Simulation summary

We ran PET-OMat-S+D3(BJ) (machine-learned potential) on ordered W₀.₇₅Mo₀.₂₅Se₁.₅Te₀.₅ [Pmm2, #25] and found that its formation energy per atom is -0.45 eV atom⁻¹.

When ordered Cd₀.₅Zn₀.₅O [P3m1, #156] (biaxial ε∥ = +1.5%, (0001) plane) is calculated with PBE, the cell length a is 3.495 angstrom, the unit cell dimension c is 5.621 angstrom, the volumetric mass density is 5.860 g/cc, the average nearest-neighbor distance is 2.058 angstrom, the distance from oxygen to the closest atom in its first coordination shell is 1.975 angstrom and the maximum distance from O to its first-shell neighbors is 2.243 angstrom.

We ran LDA on WS₂ [Pa-3, #205] and found that its θD from elastic constants is 356.0 K. In the lab, WS2 (2M (monoclinic, 1T' layers), C2/m) shows a Debye temperature of 213.4 K (powder, calorimetric, heat capacity).

We ran PBE+SOC on an atomically thin sheet of ordered HfS₁.₅Se₀.₅ and found that its electron affinity is 5.11 eV.

We ran PBE on rutile MoO2 [P42/mnm] (+3.6% uniaxial strain along [001], other dimensions held) (remark: doubtful) and found that its density of states within about 0.2 eV of the Fermi energy is 0.236 states/eV per atom and its spin polarization near the Fermi level is 89.38 %.

When LiAgS [P4/nmm, #129] is calculated with PBEsol, the cell length a is 3.805 angstrom, the unit cell dimension c is 6.380 angstrom, the volumetric mass density is 5.279 g/cc and the average nearest-neighbor distance is 2.444 angstrom.

When GeSb₂Se₄ [I-4m2, #119] is calculated with PBEsol, the volume is 25.3 Å³ per atom.

When beta-NiAl (biaxial ε∥ = +0.75%, (111) plane) is calculated with PET-MAD-S 1.6 (machine-learned potential), the volume is 11.9 Å³ per atom. Experimentally, unstrained NiAl (Pm-3m) has a volume of 11.96 Å³/atom (diffraction).

We ran MACE-MPA-0 (machine-learned potential) on MgZnO2 [R-3m] (-1.5% biaxial strain in the (0001) plane, other dimensions held) and found that its elastic strain energy is 5.578 meV atom⁻¹ and its mean biaxial stress (tension positive) is -6.224 GPa.

When B1 AlN is calculated with PBE, the formation energy per atom is -1.21 eV atom⁻¹. As measured, AlN (P63mc) has a formation enthalpy of -76.1 kcal/mol, or -1.65 eV/atom (298 K, dissociation pressure).

When Sn₂PtS₃Se₃ [Cm, #8] is calculated with r2SCAN+rVV10, the distance from selenium to the closest atom in its first coordination shell is 2.515 angstrom and the maximum distance from Se to its first-shell neighbors is 2.693 angstrom.

We ran CHGNet 0.3.0 (machine-learned potential) on TiBiSc₂O₆ [R3, #146] and found that its single-crystal elastic constant C44 is 36.44 GPa, its VRH Poisson's ratio is 0.374, its aggregate compressional wave velocity VP is 5.433 km s⁻¹, its shear sound speed (polycrystalline) is 2.434 km s⁻¹ and its θD from elastic constants is 350.3 K.